Calculated properties

r2SCAN predicts that tetragonal MgIr<sub>2</sub>Sn (space group P4/mmm, #123) has a main component V<sub>zz</sub> of the EFG tensor at Ir of -10.4 ×10²¹ V/m² and an electric field gradient asymmetry η at the iridium nucleus of 0.00.

HSE06 with spin–orbit coupling gives hole carriers in 6H-zinc sulfide a highest power factor normalised by the relaxation time at 300 K of 8.4 ×10¹⁰ W/(m K² s), a highest power factor normalised by the relaxation time at 600 K of 25 ×10¹⁰ W/(m K² s) and a highest power factor normalised by the relaxation time at 900 K of 47 ×10¹⁰ W/(m K² s).

r²SCAN+U gives Cs3Cu2HgF9 (space group C2) a main component V<sub>zz</sub> of the EFG tensor at Hg of -2.04 ×10²¹ V/m² and an electric field gradient asymmetry η at the mercury nucleus of 0.83.

HSE06 predicts that the H<sub>i</sub> defect in monoclinic InSiSe<sub>3</sub> (space group C2/m, #12) has a charge-state transition level (+/-) referenced to the VBM of 0.70 eV and a charge-state transition level (+/-) under the CBM of 0.55 eV.

r2SCAN gives the 193Ir Mössbauer spectrum of Zr2IrAl3 (space group P63/mmc) a quadrupolar splitting for Ir of 1.29 mm/s, a main component V<sub>zz</sub> of the EFG tensor at Ir of 8.36 ×10²¹ V/m² and an electric field gradient asymmetry η at the iridium nucleus of 0.00.

optB86b-vdW predicts that rock-salt lithium iodide (remark: without LO-TO splitting) has a highest phonon wavenumber at q = 0 (without LO–TO splitting) of 151 cm⁻¹. When LiI (Fm-3m) is measured, the highest zone-centre phonon is 144 cm⁻¹ (film, far-infrared transmission).

r2SCAN predicts that orthorhombic CaGeS<sub>2</sub> (space group Pmc2<sub>1</sub>, #26) has a root-mean-square displacement of Ca along one axis at 298 K of 0.107 Å, a root-mean-square displacement of Ge along one axis at 298 K of 0.103 Å and a root-mean-square displacement of S along one axis at 298 K of 0.098 Å.

r2SCAN predicts that CePd2Ge2 (space group I4/mmm) has a mean Ce on-site force constant of 81 N/m, a mean Pd on-site force constant of 85 N/m and a mean Ge on-site force constant of 131 N/m.

r²SCAN+rVV10 with HSE06 band edges predicts that R-3m GeSb2Te4(0001) on C2221 Y3TaO7(110) (remark: this method missed its lab check) has a conduction band offset E<sub>c</sub>(film) − E<sub>c</sub>(substrate) of -1.96 eV.

HSE06 with spin–orbit coupling predicts that monoclinic K<sub>3</sub>BAs<sub>2</sub> (space group C2/c, #15) has an intrinsic Seebeck coefficient along the direction of highest electrical conductivity at 900 K of -746 μV K⁻¹ and an intrinsic thermopower along the second most conductive direction at 900 K of -588 μV K⁻¹.

r2SCAN predicts that orthorhombic RbCoUS<sub>3</sub> (space group Cmcm, #63) has a magnetic moment per atom of 0.0 Bohr magnetons per atom.

r²SCAN with spin–orbit coupling predicts that monoclinic Mn(OH)Br (space group C2/m, #12) has a Mn orbital magnetic moment (spin quantization axis along [−0.79 1 0.37]) of 0.006 μB and a Mn orbital magnetic moment (spin quantization axis along [0.34 1 0.85]) of 0.005 μB.

r2SCAN gives Rb4NpO6 (space group R-3c) a density-of-states mass of conduction electrons of 21 mₑ, an effective density of states for electrons at T = 300 K of 2.5e+21 cm^-3, an energy distance to the next-lowest conduction band with the same spin orientation of 0.98 eV, a hole effective mass m<sub>p</sub>* of 33 mₑ, an effective hole mass for density of states calculations of 20 mₑ and an effective valence band density of states (300 K) of 2.3e+21 cm^-3.

r2SCAN predicts that Al on top of F-terminated diamond(001) has an interface energy of -3.22 J/m2.

HSE06 predicts that the Br<sub>Te</sub> defect in rhombohedral Bi<sub>3</sub>SbTe<sub>6</sub> (space group R-3m, #166) (site 3a at 0 0 0) (remark: further charges may be stable) has a charge-state transition level (+/0) referenced to the VBM of 0.74 eV.

r²SCAN with spin–orbit coupling predicts that electrons in Sc2GeO5 (space group C2/c) has a highest power factor normalised by the relaxation time at 300 K of 6.6 ×10¹⁰ W/(m K² s) and a highest power factor normalised by the relaxation time at 900 K of 13 ×10¹⁰ W/(m K² s).

HSE06 with spin–orbit coupling predicts that holes in TlPO4 (space group Cmcm) has a Seebeck coefficient S at T = 900 K and doping concentration 1e+18 cm⁻³ of 774 μV K⁻¹, a Seebeck coefficient S at T = 900 K and doping concentration 1e+19 cm⁻³ of 576 μV K⁻¹, a Seebeck coefficient S at T = 900 K and doping concentration 1e+20 cm⁻³ of 379 μV K⁻¹ and a Seebeck coefficient S at T = 900 K and doping concentration 1e+21 cm⁻³ of 188 μV K⁻¹.

r2SCAN predicts that trigonal SrPtSbO<sub>6</sub> (space group P312, #149) has an elastic tensor component C<sub>15</sub> of 20.6 GPa.

r²SCAN+rVV10 predicts that rhombohedral ordered Mg<sub>0.2</sub>Cd<sub>0.8</sub>Se (space group R3m, #160) has a square root of the c-axis mean-square displacement (MSD) of Mg at 298 K of 0.138 Å, an rms thermal displacement of Mg atoms normal to the c axis at 298 K of 0.131 Å, a square root of the c-axis mean-square displacement (MSD) of Cd at 298 K of 0.157 Å, an rms thermal displacement of Cd atoms normal to the c axis at 298 K of 0.151 Å, a square root of the c-axis mean-square displacement (MSD) of Se at 298 K of 0.136 Å and an rms thermal displacement of Se atoms normal to the c axis at 298 K of 0.132 Å.

r²SCAN with spin–orbit coupling predicts that monoclinic HfV<sub>2</sub>Se<sub>6</sub> (space group C2/m, #12) has a magnetocrystalline anisotropy constant of 0.052 MJ/m³ and a MAE of 0.033 meV per magnetic atom.

r²SCAN with spin–orbit coupling predicts that orthorhombic La<sub>2</sub>CoSi (space group Amm2, #38) has a magnetocrystalline anisotropy constant of 0.33 MJ/m³ and a MAE of 0.21 meV per magnetic atom.

r²SCAN with HSE06 band edges gives the Cl<sub>O</sub> defect in trigonal AlGeO<sub>3</sub> (space group P-31m, #162) (remark: further charges may be stable) an E<sub>ZPL</sub> (hole capture, initial charge -1) of 3.56 eV, a reorganization energy for hole capture by the q = -1 defect of 1.11 eV, a mean phonon energy of the q → q + 1 hole-capture transition with q = -1 of 60 meV, a lower bound on the Huang–Rhys factor S for hole capture in charge state -1 of 18.5, a classical nonradiative hole-trapping barrier (defect charge -1 before capture) of 1.35 eV and an emission peak energy for radiative hole capture in charge state -1 of 2.45 eV.

r2SCAN predicts that rhombohedral La<sub>6</sub>Ru<sub>2</sub>IrAu (space group R3, #146) has a main component V<sub>zz</sub> of the EFG tensor at Ir of -8.89 ×10²¹ V/m², an electric field gradient asymmetry η at the iridium nucleus of 0.00, an Ir NQCC (absolute value) of 175 MHz, a position of the highest-frequency peak in the iridium NQR spectrum of 87.7 MHz, a main component V<sub>zz</sub> of the EFG tensor at Au of -12.4 ×10²¹ V/m² and an electric field gradient asymmetry η at the gold nucleus of 0.00.

r²SCAN with spin–orbit coupling predicts that tetragonal FeNi<sub>5</sub>Sb (space group P4/mmm, #123) has a magnetocrystalline anisotropy constant of -0.49 MJ/m³ and a MAE of -0.14 meV per magnetic atom.

r2SCAN gives alpha-germanium telluride a second-order elastic constant C<sub>33</sub> of 31.0 GPa, a second-order elastic constant C<sub>44</sub> of 27.1 GPa and a second-order elastic constant C<sub>66</sub> of 35.5 GPa.

r²SCAN with spin–orbit coupling predicts that rhombohedral NaCoF<sub>6</sub> (space group R-3m, #166) has a local orbital moment on Co for spin quantisation along the c axis of 0.013 μB.

r²SCAN+rVV10 gives the 197Au Mössbauer spectrum of Cs3AuTe (space group P21/m) a quadrupolar splitting for Au of -2.87 mm/s, a main component V<sub>zz</sub> of the EFG tensor at Au of -25.2 ×10²¹ V/m² and an electric field gradient asymmetry η at the gold nucleus of 0.67.

r²SCAN+rVV10 with HSE06 band edges predicts that a tetragonal Sr<sub>2</sub>ZnN<sub>2</sub>(110)/orthorhombic Cd<sub>2</sub>GeAs<sub>4</sub>(001) heterostructure has a valence band offset E<sub>v</sub>(film) − E<sub>v</sub>(substrate) of -1.25 eV and a conduction band offset E<sub>c</sub>(film) − E<sub>c</sub>(substrate) of -0.36 eV.

r2SCAN gives tetragonal SrAu<sub>4</sub>In<sub>6</sub> (space group I-42m, #121) a main component V<sub>zz</sub> of the EFG tensor at Au of 10.6 ×10²¹ V/m² and an electric field gradient asymmetry η at the gold nucleus of 0.75.

r2SCAN predicts that monoclinic Y<sub>6</sub>Pt<sub>2</sub>AsSe<sub>3</sub> (space group C2/m, #12) has a bare plasma frequency ω<sub>pl</sub> of 1.57 eV, a root mean square (RMS) electron velocity on the Fermi surface of 3.08 ×10⁵ m/s, an interconnect figure of merit ρλ of 69.0 ×10⁻¹⁶ Ω m², a minimum plasma frequency of 1.07 eV, a largest principal value of ω<sub>p</sub> of 2.24 eV and an electrical resistivity times electron mean free path (ρ·λ) for transport along the best axis of 37.6 ×10⁻¹⁶ Ω m².

r²SCAN with spin–orbit coupling predicts that monoclinic K<sub>2</sub>PbMnCl<sub>6</sub> (space group C2/m, #12) has a Mn orbital magnetic moment (spin quantization axis along [1 0 0.63]) of 0.006 μB and a m<sub>orb</sub>(Mn) for M ∥ b of 0.006 μB.

r²SCAN with spin–orbit coupling predicts that tetragonal CsLiMnS<sub>2</sub> (space group I-4m2, #119) has a local orbital moment on Mn for spin quantisation along the c axis of 0.007 μB and an orbital magnetic moment of manganese with spins along [1 −1 0] of 0.006 μB.